Simulation summary

MACE-MPA-0 (machine-learned potential) run on scheelite-type hafnium silicate, biaxial ε∥ = +2.4%, (110) plane finished: volume per atom = 10.2 Å³ per atom [experimental value: unstrained HfSiO4 (I41/amd): volume 10.73 Å³/atom (diffraction)]
HISS run on La4Se3S3 (Pmc21) finished: conduction-band effective mass = 0.41 m_e
r²SCAN run on NbMo (C2/m) finished: calculated density = 9.384 g/cc, mean nearest-neighbour distance = 2.760 Å, unit cell dimension a = 9.691 Å, lattice parameter b = 4.547 Å, length of lattice vector c = 5.535 Å, conventional-cell β = 124.7 deg
r²SCAN run on Sn2HfGeO8 (Cmm2) finished: conduction-band effective mass = 0.30 m_e
rev-vdW-DF2 run on Al2Ru (Fddd), biaxial ε∥ = -1%, (100) plane finished: lowest optical phonon frequency at Γ (imaginary shown as negative) = 124.8 cm⁻¹
r²SCAN run on Al3ZnRu2 (Cmmm) finished: calculated density = 7.125 g/cc, mean nearest-neighbour distance = 2.560 Å, unit cell dimension a = 4.172 Å, lattice parameter b = 12.66 Å, length of lattice vector c = 3.075 Å, mean distance between the zinc site and the 14 closest atoms = 2.784 Å
optB86b-vdW run on InAl4P4As (R3m) (remark: doubtful: it includes the strain energy of another functional's geometry) finished: formation enthalpy = -0.51 eV/atom
GGA-PBEsol run on SrLa2Au (P4mm) finished: ρλ perpendicular to the c-axis = 14.32 10⁻¹⁶ Ω m², product of resistivity and electron mean free path along the c direction = 20.02 10⁻¹⁶ Ω m², Poisson's ratio from the Hill-averaged bulk and shear moduli = 0.257, speed of sound (longitudinal, polycrystalline) = 2.689 km s⁻¹, polycrystalline transverse sound velocity = 1.538 km s⁻¹, Debye characteristic temperature from elastic data = 159.8 K
DFT-LDA run on GeSb2Se4 (R-3m), at 1.5 GPa finished: volume per atom = 23.6 Å³ per atom
GGA-PBEsol run on Sc2TiN3 (Immm) (remark: without LO-TO splitting) finished: highest phonon wavenumber at q = 0 (without LO–TO splitting) = 592 cm⁻¹
r²SCAN run on HfSi2GeO8 (Cmmm) finished: calculated density = 6.463 g/cc, mean nearest-neighbour distance = 1.823 Å, unit cell dimension a = 6.150 Å, lattice parameter b = 6.327 Å, length of lattice vector c = 5.748 Å, mean distance between the silicon site and the 6 closest atoms = 1.818 Å
r²SCAN run on TaPtGa (F-43m) finished: conduction-band effective mass = 0.22 m_e
mBEEF run on LiTi6As2 (P-62m) finished: formation enthalpy = -0.44 eV/atom
HSE run on anatase titanium dioxide (I41/amd) finished: theoretical lowest direct band-gap energy E_dir = 3.966 eV [experimental value: smallest direct gap 3.5 eV (anatase)]
HSE run on CdTlPSe (R3m) finished: theoretical lowest direct band-gap energy E_dir = 0.272 eV
r2SCAN+D3(BJ) run on CdPbBr2I2 (C2/m) finished: theoretical bandgap energy = 2.92 eV